First-principles data

We ran DFT (r2SCAN) on Ag3Sn intermetallic (P-6m2) and found that its mean atomic volume is 20 Å³ per atom. In experiments on Ag3Sn (Pmmn), the volume is 18.49 Å³/atom (diffraction).
When Be5Fe2Al4 intermetallic (C2/m) (under biaxial strain of +2.4% in the (001) plane) is calculated with PET-OMat-S (machine-learned potential), the mean atomic volume is 12 Å³ per atom.
When In2Ga2P3As (R3m) ([0001] axis strained uniaxially by +3%) is calculated with DFT (PBEsol), the mean atomic volume is 24 Å³ per atom.
We ran PBE+D3(BJ) on Al8Te2Se3S3 (P3m1) and found that its mean atomic volume is 25 Å³ per atom.
We ran PBE+U on EuGa2Al2O7 (europium gallium aluminum oxide) (C2/c) and found that its mean atomic volume is 14 Å³ per atom.
When Mg4CdZnO6 (magnesium cadmium zinc oxide) (P2/m) (under 16 GPa) is calculated with DFT (PBEsol), the mean atomic volume is 9 Å³ per atom.
We ran GFN1-xTB (tight binding) on In2GaP3 (P3m1) and found that its mean atomic volume is 25 Å³ per atom.
We ran MACE-MPA-0 (machine-learned potential) on Mo9PtCoCu intermetallic (P4mm) and found that its mean atomic volume is 15 Å³ per atom.